First-principles data

Q: What does DFT (PBEsol) give for CaO₆Pb₂Ru in R3̄?
A: The density of states within about 0.2 eV of the Fermi level is 0.382 states/eV per atom, the spin polarisation near the Fermi level is 23.20 %, the shear modulus (Hill average) is 41.51 GPa, the Young's modulus (Hill average) is 110.0 GPa, the elastic constant C11 is 171.2 GPa and the elastic constant C12 is 88.66 GPa.

Task: estimate the HSE06 hybrid DFT result for HfNbTi2N4 in Cmmm (remark: doubtful: the k-mesh, or the interpolation on it, may be too coarse).
Answer: density of states within about 0.2 eV of the Fermi level 0.362 states/eV per atom

Q: What does WC give for AgCs₃Te in P6₃/m (remark: doubtful)?
A: The density of states within about 0.2 eV of the Fermi level is 0.321 states/eV per atom.

Q: What does DFT-LDA give for AlCaZn₃ in I4mm (constrained to the SrZn₃Al lattice)?
A: The density of states within about 0.2 eV of the Fermi level is 0.449 states/eV per atom.

Task: estimate the BEEF-vdW result for Sc2RuPd in P4/mmm (on the lattice of Sc2RuNi).
Answer: density of states within about 0.2 eV of the Fermi level 0.323 states/eV per atom

Task: estimate the WC result for C₃NbVW in I4mm.
Answer: density of states within about 0.2 eV of the Fermi level 0.478 states/eV per atom

Task: estimate the r2SCAN meta-GGA result for C₅Si₃Zr₂ in I4̄m2 (constrained to the Ti₂Si₃C₅ lattice).
Answer: density of states within about 0.2 eV of the Fermi level 0.087 states/eV per atom

Measurements on unstrained MnCo2Ge (Fm-3m) find an ordered moment of 3.25 μB (for Mn, XMCD).
Task: estimate the DFT (PBEsol) result for MnCo2Ge in Fm-3m (+0.8% uniaxial strain along [111]).
Answer: density of states within about 0.2 eV of the Fermi level 0.319 states/eV per atom, mean Fermi velocity 5.076 10⁵ m/s, spin polarisation near the Fermi level 97.24 %, largest spin moment on one atom 2.991 μB, energy relative to the unstrained cell 0.786 meV/atom and uniaxial stress, positive in tension 2.746 GPa

Task: estimate the r2SCAN meta-GGA result for C₂InSc₄Sn in P6̄m2.
Answer: density of states within about 0.2 eV of the Fermi level 0.308 states/eV per atom

Q: What does HSE03 give for Ni4AgAl5 in P4/mmm?
A: The density of states within about 0.2 eV of the Fermi level is 0.282 states/eV per atom.

Task: estimate the DFT (PBEsol) result for Rh₂TiV₃ in P4mm.
Answer: density of states within about 0.2 eV of the Fermi level 1.228 states/eV per atom, shear modulus (Hill average) 69.59 GPa, Young's modulus (Hill average) 188.7 GPa, elastic constant C11 283.6 GPa, elastic constant C12 212.1 GPa and elastic constant C13 160.6 GPa

Task: estimate the optB88-vdW result for AlBaZn₃ in I4mm.
Answer: density of states within about 0.2 eV of the Fermi level 0.627 states/eV per atom